Calculated properties

monoclinic Ru-Pt-Ni-Al compound Ru₃Pt₄NiAl₄ (Cm), neutral Al-site vacancy (V(Al)) (next to 4 Pt and 3 Ru), 36-atom cell | r²SCAN+SOC | density of states within about 0.4 eV of the Fermi level 0.724 states/eV per atom
D019 Ti3In (P63/mmc), Sn substituting for Ti, 1 in 18 | r²SCAN+SOC | substitution energy 0.03 eV
monoclinic Fe-Co-Ni compound Fe₂Co₃Ni₄ (C2/m) | HISS | density of states within about 0.2 eV of the Fermi level 0.249 states/eV per atom | spin polarisation near the Fermi level -26.06 % | largest spin moment on one atom 3.375 μB
monoclinic ordered Sn₀.₂₅Ge₀.₇₅O₂ (P2/m), substitutional Ga impurity at the Sn site (Ga(Sn)), 1 in 4 | PET-MAD-S 1.6 (machine-learned potential) | substitution energy 0.31 eV
hexagonal yttrium palladium silicide YPd₂Si (P6₃/mmc), neutral Y self-interstitial (Yᵢ), 32-atom cell, from the pure elements | PET-MAD-S 1.6 (machine-learned potential) | formation energy 1.73 eV
tetragonal Mg₂SiO₄ (dimagnesium silicate) (I4̄2d) | DD-RSH-CAM | calculated widest gap near the Fermi level 8.795 eV | calculated gap between filled and empty levels 8.795 eV; vs measured: Mg2SiO4 (Pnma): optical gap 8.4 eV (optical absorption and reflectivity)
trigonal tantalum niobium tungsten sulfide Ta₂NbWS₈ (P3m1), substitutional Sc impurity at the Ta site (Sc(Ta)) (site 2 of 2), 1 in 6 | MGGAC | density of states within about 0.4 eV of the Fermi level 0.459 states/eV per atom
rhombohedral CdInPS (R3m), substitutional Cu impurity at the Cd site (Cu(Cd)), 1 in 7 | HSE06 | calculated widest gap near the Fermi level 1.530 eV | calculated gap between filled and empty levels 0.000 eV
delafossite silver aluminum oxide (R3̄m), substitutional Ni impurity at the Al site (Ni(Al)), 1 in 7 | OFR2 (remark: doubtful: it includes the strain energy of another functional's geometry) | substitution energy 5.38 eV
tetragonal In₂Ga₂BAs₅(100) surface (I4̄m2), 7.9 Å film | HSE06 | calculated smallest direct gap 0.923 eV
tetragonal cesium silver gold chloride Cs₂AgAuCl₆ (I4/mmm), substitutional Se impurity at the Cl site (Se(Cl)) (next to 1 Au), 1 in 18 | r²SCAN | calculated widest gap near the Fermi level 1.222 eV | calculated gap between filled and empty levels 0.506 eV
TaW3Se7Te (P3m1) | r²SCAN | density of states within about 0.4 eV of the Fermi level 0.246 states/eV per atom
trigonal ordered Sc₀.₃₇₅In₀.₃₇₅Al₀.₂₅N (P3m1), neutral interstitial O (Oᵢ), 32-atom cell | r²SCAN | calculated widest gap near the Fermi level 1.858 eV | calculated gap between filled and empty levels 1.858 eV
cubic chromium gallium arsenide Cr₆GaAs (Pm3̄), substitutional Hg impurity at the Ga site (Hg(Ga)), 1 in 4 | r²SCAN | density of states within about 0.4 eV of the Fermi level 0.778 states/eV per atom
monoclinic CuZrF₆ (copper(II) hexafluorozirconate) (C2/m), (100)-oriented surface, 8.6 Å film | PBEsol+U | electron affinity 7.15 eV
cubic Ti-Mn-Rh-Sn compound TiMnRhSn (F4̄3m) | PBEsol+DMFT | largest lasting moment of a d shell in the paramagnet 0.301 μB | largest instantaneous moment of a d shell 1.893 μB
orthorhombic palladium sulfide Pd₂S₃ (Pmmn), sheet, 1 layer | vdW-DF-cx | formation energy -0.32 eV/atom
orthorhombic rubidium palladium selenide Rb₂PdSe₂(100) surface (Immm), 7.6 Å film | HSE06 (remark: doubtful: it includes the strain energy of another functional's geometry) | surface energy 0.59 J/m2
MnFe2Co3Ni4 (Pmm2) | PBEsol (remark: doubtful) | density 9.135 g/cm³ | mean distance to the nearest neighbour 2.427 Å | lattice constant a 2.439 Å | lattice constant b 3.525 Å | lattice constant c 12.22 Å | mean distance from Fe to its 12 nearest neighbours 2.464 Å
tetragonal Ta-Al compound TaAl₆(001) surface (I4/mmm), 14.3 Å film | r²SCAN | density of states within about 0.2 eV of the Fermi level 0.563 states/eV per atom
La3AuAl3Si2 (P-62m), (10-10) surface, 6.2 Å film | HISS | work function 2.50 eV
BaSr3CaZn (I4/mmm) | MS-B86bl | density of states within about 0.4 eV of the Fermi level 1.069 states/eV per atom
orthorhombic Co-Pd compound CoPd₅ (Cmmm) | PBEsol | net magnetic moment 0.63 μB/atom
cubic ordered KTa₀.₅Nb₀.₅O₃ (Fm3̄m) | SCAN+rVV10 | formation energy -2.94 eV/atom